DFT results

Compound  Symmetry  System  experimental value  Method  Remark  Average volume per atom [Å^3/atom]
HgTe  F-43m  -  volume 33.85 Å³/atom (diffraction)  PBE+D3(BJ)  -  35.0
face-centered cubic tin  -  -  Sn (I41/amd): volume 27.05 Å³/atom (diffraction)  GFN1-xTB (tight binding)  -  20.1
Mn₆InGaC₂  P4/mmm  +3% biaxial strain in the (001) plane  -  MACE-MPA-0 (machine-learned potential)  -  12.6
TiSSe  P6̄m2  P-6m2 order with 0% unlike pairs  -  GFN1-xTB (tight binding)  doubtful: it relaxed to a cell whose proportions differ from the given one's by over 8%  18.0
MnFeAs  P6̄2m  -  volume 13.38 Å³/atom (diffraction)  GGA-PBE  -  13.0
BaSrZr₂O₆  P4/mmm  +2.4% uniaxial strain along [001]  -  r²SCAN  -  14.8
YAlO₃ (yttrium orthoaluminate)  R3̄c  +0.75% biaxial strain in the (0001) plane  unstrained YAlO3 (P63/mmc): volume 12.34 Å³/atom (diffraction)  SevenNet-0+D3(BJ) (machine-learned potential)  -  10.3
K₃NaCrCl₆  R3̄m  -  -  MACE-MPA-0 (machine-learned potential)  -  30.5